Compound	Symmetry	Method	Average volume per atom [Å3/atom]	observed
tetragonal FeCoNi2	P4/mmm, No. 123	DFT (PBEsol)	10.6	-
MgZn2S3	Cmc21	SevenNet-l3i5 (machine-learned potential)	21.2	-
tetragonal C2HgN2	I-42d, No. 122	PET-OMAD-S+D3(BJ) (machine-learned potential)	20.1	volume 20.90 Å³/atom (diffraction)
orthorhombic SrLuCo4Ge4	Cmmm, No. 65	AM05	15.8	-